{"formula": "zinc on the silicon site near the interface of a-SiO2 on a-InGaZnO4", "case": "1.1 Å into the amorphous SiO2 from interface 1, at a site bonded to 4 O", "xc": "r²SCAN", "remark": "one site in one model; includes a wider rearrangement of the stack; involves a charge at which the stack's own anions bond to each other; not converged with the cell's size; the same calculation in HSE06 missed its lab check", "effective correlation energy U_eff at charge state 0 [eV]": 0.08, "effective correlation energy U_eff at charge state -1 [eV]": 0.49}
{"formula": "wurtzite GaN", "sg": "P63mc", "case": "Mn–In complex (Mn_Ga–In_Ga), charge +1, spin 3/2, about C1 symmetry, nucleus: In with 4 N at 2.09 to 2.16 Å, part of the defect, 3.21 Å from the atom with the most spin", "xc": "PBEsol on HSE06 geometries", "remark": "the isotropic part lacks core polarization", "Fermi contact hyperfine parameter a of ¹¹⁵In [MHz]": 36.4, "¹¹⁵In dipolar hyperfine coupling T (A∥ = A_iso + 2T) [MHz]": 2.12}
{"formula": "molybdenite (MoS2)", "sg": "P63/mmc", "case": "N–F complex (N_S–F_S), 2H polytype, at the measured lattice, charge -1, Cs symmetry, atom: the defect's F, with 3 Mo and 1 N as neighbours", "xc": "r²SCAN", "Einstein frequency along the stiffest axis (all other atoms fixed) [cm-1]": 387, "single-atom vibrational frequency along the axis of intermediate stiffness with all other atoms frozen [cm-1]": 249, "Einstein-oscillator wavenumber ν̃_E for one atom vibrating along its axis of smallest force constant in an otherwise rigid lattice [cm-1]": 226}
{"formula": "zinc-blende GaAs", "sg": "F-43m", "case": "Hf on Ga's site, in its lowest form at each charge", "xc": "DD-r2SCAN", "trace of the relaxation volume tensor for q = +1, E_F at the VBM [Å^3]": 13.6, "relaxation volume in charge state +1 with the Fermi level at the conduction band minimum [Å^3]": 31.8, "dE_f/dε_∥ ((001) biaxial strain, tension positive, charge state +1, E_F = E_VBM) [meV/%]": -73, "dE_f/dε (uniaxial stress ∥ [110], tensile ε > 0, q = +1, E_F = E_VBM) [meV/%]": -36}
{"formula": "gaseous SnEtCl2", "case": "name: dichloro(ethyl)tin", "xc": "G0W0@ωB97X-D3(BJ)//ωB97X-D3(BJ)", "remark": "not checked against measurements", "electron binding energy of occupied level 1, numbered downward from the highest with degenerate levels taken together [eV]": 8.8, "electron binding energy of occupied level 2, numbered downward from the highest with degenerate levels taken together [eV]": 10.6, "electron binding energy of occupied level 3, numbered downward from the highest with degenerate levels taken together [eV]": 11.2, "electron binding energy of occupied level 4, numbered downward from the highest with degenerate levels taken together [eV]": 11.5, "electron binding energy of occupied level 5, numbered downward from the highest with degenerate levels taken together [eV]": 11.8, "electron binding energy of occupied level 6, numbered downward from the highest with degenerate levels taken together [eV]": 12.1}
{"formula": "near-interface O interstitial in HfSiO4/Si(001)", "case": "7.1 Å into the amorphous HfSiO4 from interface 2, the lower (001) face of Si against HfSiO4, bonded to 1 Hf + 1 O at charge 0, bonded to 1 Hf + 1 Si at charge -2, Fermi level at the VBM of Si, against O2 molecules", "xc": "HISS", "remark": "one site in one model; not checked against measurements", "formation energy (q = 0) [eV]": 1.53, "formation energy (q = -2) [eV]": -1.22}
{"formula": "a shorted capacitor of polar (Pca21) HfO2 (001) between Zr(0001) electrodes", "case": "8 cation planes thick, hcp Zr strained to fit the film, abrupt single-domain model, polarization counted from cubic fluorite", "xc": "PBEsol on r2SCAN+rVV10 geometries", "remark": "the same calculation in HSE06 missed its lab check; the electrode is strained by up to 7.1%; an electrode reconstructed", "conduction-band offset from the electrode Fermi level (P away from the interface) [eV]": 0.89, "n-type Schottky barrier with polarisation pointing towards the interface [eV]": 1.14, "hole Schottky barrier height with polarization pointing away from the interface [eV]": 3.49, "hole barrier Φ_h at the interface with positive bound polarization charge [eV]": 3.24}
{"formula": "rutile O2Sn", "sg": "P42/mnm", "case": "substitutional Mo impurity at the Sn site (Mo_Sn), net spin 0 μB at charge +2 and 1 μB at charge +1", "xc": "r²SCAN", "remark": "this method missed its lab check", "ε(+/2+) − E_v [eV]": 0.60, "E_c − ε(+/2+) [eV]": 1.18}
{"formula": "wet-etch step in which aqueous OH⁻ breaks the Si-O bond of the SiO2 cluster model Si(OH)F2-OSiH3", "case": "4 further explicit waters, etchant at 1 mol/L, associative path", "xc": "ωB97M-V/SMD//B3LYP-D4", "remark": "this method missed its lab check", "reactant-complex free energy at 25 °C, referenced to the free reactants [kJ/mol]": -41.1, "G(TS1) − G(separated reactants) for Si–O bond formation with H transfer at 25 °C [kJ/mol]": 13.0, "Gibbs energy change from the separated reactants to the first intermediate (adduct) at 25 °C [kJ/mol]": 12.6, "Gibbs free energy of the second intermediate (adduct) relative to the separated reactants at 25 °C [kJ/mol]": -59.7, "TS3 free energy vs. free reactants (Si-O bond rupture, 25 °C) [kJ/mol]": 4.8, "product-complex free energy at 25 °C, referenced to the free reactants [kJ/mol]": -31.9}
{"formula": "Cr at the Σ13 symmetric tilt grain boundary of bcc Mo with boundary plane (510) and tilt axis [001]", "case": "one solute atom per 0.76 nm²", "xc": "r²SCAN", "remark": "not checked against measurements", "FS segregation energy with the solute staying at the site exposed by cleavage, substitutional site in bulk Mo as zero (negative = bound) [eV]": -0.87}
{"formula": "the reaction Al(CH3)3* + Ti(CH3)Cl3* → Al(CH3)3Cl* + Ti(CH3)Cl2* on Al-terminated Al3Ti(110)", "xc": "harmonic transition-state theory on r2SCAN+rVV10//rev-vdW-DF2", "remark": "the same calculation in rev-vdW-DF2 missed its lab check on barriers; the program warned about an electronic state; only an estimate, as no saddle converged; further bonds break past the saddle", "base-10 logarithm of the per-site forward rate constant in s⁻¹ at 200 °C and unit coverages": -1.9, "base-10 logarithm of the per-site forward rate constant in s⁻¹ at 300 °C and unit coverages": 0.8, "base-10 logarithm of the per-site forward rate constant in s⁻¹ at 400 °C and unit coverages": 2.8}
{"formula": "gas-phase dissociative electron attachment e⁻ + Zr(OMe)4(NCMe) → Zr(OMe)4⁻ + MeCN", "case": "NCMe: acetonitrile", "xc": "r2SCAN-D4//ωB97X-D3(BJ)", "remark": "not checked against measurements", "0 K thermochemical threshold energy [eV]": 0.66}
{"formula": "isolated Mg adatom on a 1T-PtSe2 monolayer", "case": "unreacted with the surface", "xc": "HSE06+D3(BJ)//r2SCAN+rVV10", "remark": "the same calculation in r2SCAN+rVV10 missed its lab check", "atomic binding energy to the surface, referenced to the atom in vacuum (positive if bound) [eV]": 0.91}
{"formula": "cubic NiSi2", "sg": "Fm-3m", "case": "fluorite-type structure", "xc": "RPBE", "unit cell dimension a [angstrom]": 5.475, "experiment": "a = 5.406 Å (cubic Fm-3m, diffraction)"}
{"formula": "reaction Rh(Me-amd)(CO)2* → Rh(Me-amd)(CO)* + CO* on Rh(111) precovered with 10.2 Si per nm²", "case": "1.57 nm² cell, Me-amd: N,N'-dimethylacetamidinate", "xc": "harmonic transition-state theory on optB88-vdW//rev-vdW-DF2", "remark": "the same calculation in rev-vdW-DF2 missed its lab check on clean surfaces' barriers; the surface itself rearranges; the barrier may be too high, as the path starts above the reactants' lowest state; may be too fast, as any rise to the separated fragments isn't counted", "log10 of the forward rate constant in s⁻¹ at 200 °C": 2.7, "log10 of the forward rate constant in s⁻¹ at 300 °C": 4.4, "log10 of the forward rate constant in s⁻¹ at 400 °C": 5.7}
{"formula": "CH3CH(CH3)NC(CH2)NCH(CH2)CH2* → CH3C(CH3)NC(CH2)NCH(CH2)CH2* + H* on the Ni/Si-terminated NiSi(010) surface (lattice parameters b < a < c)", "xc": "harmonic transition-state theory on optB88-vdW//rev-vdW-DF2", "remark": "the same calculation in rev-vdW-DF2 missed its lab check on barriers", "log10 of the forward rate constant in s⁻¹ at 200 °C": 4.0, "log10 of the forward rate constant in s⁻¹ at 300 °C": 5.7, "log10 of the forward rate constant in s⁻¹ at 400 °C": 7.0, "log10 of the site-normalized backward rate constant in s⁻¹ at unit coverages, 300 °C": 7.6}
{"formula": "HfO4Zr", "sg": "Pc", "case": "vacancy–La complex (V_O–La_Hf), polar orthorhombic phase, Hf and Zr in alternate (001) planes, charge 0, spin 1/2, on the O site with 2 Hf and 1 Zr at a mean 2.11 Å, about C1 symmetry, nucleus: Zr with 7 O at 2.04 to 2.27 Å, 3.53 Å from the atom with the most spin", "xc": "PBEsol on HSE06 geometries", "remark": "the isotropic part lacks core polarization", "Zr-91 spin-dipolar hyperfine constant A_dip (A∥ = A_iso + 2A_dip) [MHz]": -0.68}
{"formula": "IrF6 adsorbed on Ir(211) precovered with 6.4 CH3 per nm²", "case": "1.09 nm² cell", "xc": "rev-vdW-DF2", "d(F_ads–Ir_surf), shortest [angstrom]": 2.09, "longest Ir-F bond length in the adsorbate [angstrom]": 2.03}
{"formula": "cubic AlAs4In3", "sg": "P-43m", "case": "substitutional Mn impurity at the Al site (Mn_Al), an ordered alloy", "xc": "DD-RSH-CAM", "remark": "this charge state isn't settled", "nearest-neighbour Mn–As distance, charge state -1 [angstrom]": 2.57, "distance of the Mn atom from the lattice site, charge -1 [angstrom]": 0.00}
{"formula": "gas-phase dissociative ionization e⁻ + Co(vtms)(CO)(NO) → Co(CO)(NO)⁺ + SiMe3(vinyl) + 2 e⁻", "case": "vtms: vinyltrimethylsilane", "xc": "r2SCAN-D4//ωB97X-D3(BJ)", "remark": "not checked against measurements", "0 K thermochemical threshold energy [eV]": 9.78}
{"formula": "diamond-cubic Ge", "sg": "Fd-3m", "case": "Sn–N complex (Sn_Ge–N_Ge), in its lowest form at each charge", "xc": "HSE", "thermodynamic transition level ε(+1/0) relative to the valence band maximum at a hydrostatic volumetric strain of -1.5% [eV]": 0.290, "thermodynamic transition level ε(+1/0) relative to the valence band maximum at a hydrostatic volumetric strain of +1.5% [eV]": 0.262, "E_v-referenced +1/0 charge-state transition energy at -2% biaxial strain in the (001) plane, most favourable orientation [eV]": 0.188, "E_v-referenced +1/0 charge-state transition energy at +2% biaxial strain in the (001) plane, most favourable orientation [eV]": 0.066, "defect level E(+1/0) − E_v in the most stable orientation, uniaxially stressed along [110] to -1% strain [eV]": 0.214, "defect level E(+1/0) − E_v in the most stable orientation, uniaxially stressed along [110] to +1% strain [eV]": 0.225}
{"formula": "gaseous TaCl4(acac)", "case": "name: (acetylacetonato)tetrachlorotantalum", "xc": "G0W0@ωB97X-D3(BJ)//ωB97X-D3(BJ)", "remark": "not checked against measurements", "electron binding energy of occupied level 25, numbered downward from the highest with degenerate levels taken together [eV]": 23.7, "electron binding energy of occupied level 26, numbered downward from the highest with degenerate levels taken together [eV]": 24.1, "electron binding energy of occupied level 27, numbered downward from the highest with degenerate levels taken together [eV]": 24.7, "electron binding energy of occupied level 28, numbered downward from the highest with degenerate levels taken together [eV]": 24.9, "electron binding energy of occupied level 29, numbered downward from the highest with degenerate levels taken together [eV]": 25.7, "electron binding energy of occupied level 30, numbered downward from the highest with degenerate levels taken together [eV]": 32.8}
{"formula": "the aqueous oxidation of the Ga-As bond of Ga(OH)2(H2O)-AsH2 (a cluster model of GaAs) by H2O2", "case": "1 further explicit water, etchant at 1 mol/L, a second alternative to the lowest path found, multistep oxidation", "xc": "ωB97M-V/SMD//B3LYP-D4", "remark": "this method missed its lab check; probably too high, as this functional overestimates saddles with a long O-O bond; the metal has fewer neighbors than in many solids, so may react far more easily than its film; the metal may hold too few waters; ωB97M-V's barriers on metals are below measured ones", "effective activation Gibbs energy at 25 °C (maximum rise above the lowest preceding minimum, reactants included) [kJ/mol]": 119.7}
{"formula": "amorphous gallium zinc oxide with an atomic Ga:Zn ratio of 1:2", "case": "O atom (of a hydroxyl; neighbours Ga at 1.88 Å (which has 4 O), Zn at 1.98 Å (4 O); H at 1.037 Å; 1.04 Å from the defect) at interstitial H (charge +1; as a hydroxyl; nearest metals Ga at 2.3 Å, Zn at 2.4 Å, Ga at 2.4 Å, Ga at 2.6 Å and Zn at 2.7 Å)", "xc": "LAK ΔSCF on r2SCAN geometries", "remark": "a learned potential made the glass; without the cell's charged background, about 0.2 eV higher per unit of positive charge", "O 1s XPS binding energy shift vs. the mean over O atoms in the defect-free film [eV]": 1.37}